At the HSE06 level, LiBeSb (P63mc) shows a computed energy band gap of 1.50 eV.
According to r2SCAN, a (001)-oriented TbTiSi surface (P4/nmm) has an E_vac − EF of 2.76 eV.
According to r2SCAN+rVV10, (H3O)CdCl2F (P-3m1) has a cell volume per atom of 13.9 Å^3/atom.
At the r2SCAN+U+rVV10 level, a (201)-oriented Ni(NO3)2 surface (Pa-3) shows a γ_surf of 0.52 J/m^2.
At the r2SCAN level, Ni2VSn (I4/mmm) shows a cell volume per atom of 16.0 Å^3/atom. Experimentally, Ni2VSn (Fm-3m) has a volume of 13.74 Å³/atom (diffraction).
According to r2SCAN+rVV10, SeO2 (Ama2) has a cell volume per atom of 13.9 Å^3/atom. As measured, SeO2 (P42/mbc) has a volume of 14.58 Å³/atom (139 K, diffraction).
At the r2SCAN+rVV10 level, a (0001)-oriented Mg2InN surface (P63/mmc) shows a γ_surf of 0.83 J/m^2.
According to r2SCAN, Mn4Ni9Cd8 (P4/m) has a cell volume per atom of 16.2 Å^3/atom.